Computed values

Ca2MgPd13Si2 [#107], H_i by r2SCAN → single-atom hydrogen binding energy in the host 0.34 eV, volume occupied by a single inserted H atom 2.4 Å³, ΔM_tot of the cell on adding one H atom 0.00 Bohr magnetons
Rb3K3Sn2O3I4 [#164] by r2SCAN+rVV10 → net magnetic moment μ 0.0 μB/atom
bismuth(III) oxide (Bi2O3) [#12] by r2SCAN+D4 (remark: with spin-orbit coupling) → energy relative to competing phases 42 meV atom⁻¹
Ru3Zn2Si [#164] by r2SCAN → modulus of rigidity 99 GPa, E-modulus 260 GPa
Mg4Zn2As3N9 [#36] by HSE06 → formation enthalpy -0.4 eV per atom
UNTe [#129] by r2SCAN → mean atomic volume 22 Å^3/atom [experiment: volume = 19.60 Å³/atom (diffraction)]
cuspidine-type Pr4Ga2O9 by r2SCAN → compression modulus 121 GPa
Cu2HgSnTe3S [#8] by HSE06 → computed band gap 0.4 eV
scandium oxyiodide (ScOI) [#59] by HSE06 → mean atomic volume 25 Å^3/atom
L10 CoNi (201) surface by r2SCAN → γ_surf 2.5 J/m²
Ni4TiGeRe4Te2O28 [P312] by r2SCAN+U+rVV10 → largest atom-resolved magnetic moment 1.72 Bohr magnetons, saturation magnetization 0.00 T, energy gain of the FM state over the most stable alternative spin configuration -2 meV per magnetic atom
NaBa2SrCdAsS3 (0001) surface [#160] by r2SCAN → γ_surf 0.3 J/m²
Be2AlCN (21-30) surface [#185] by r2SCAN → γ_surf 2.0 J/m²
magnesium aluminate (MgAl2O4) [#8] by r2SCAN → mean atomic volume 9 Å^3/atom [experiment: MgAl2O4 (Fd-3m): volume = 9.87 Å³/atom (diffraction)]
NbMo6S8 [#2] by r2SCAN (remark: the magnetic order is undecided) → largest atom-resolved magnetic moment 0.49 Bohr magnetons, saturation magnetization 0.04 T, magnitude of the spin polarization at the Fermi level 97 %, energy gain of the FM state over the most stable alternative spin configuration 0.0 meV per magnetic atom
R-Nb2O5 [C2/m] by r2SCAN → compression modulus 159 GPa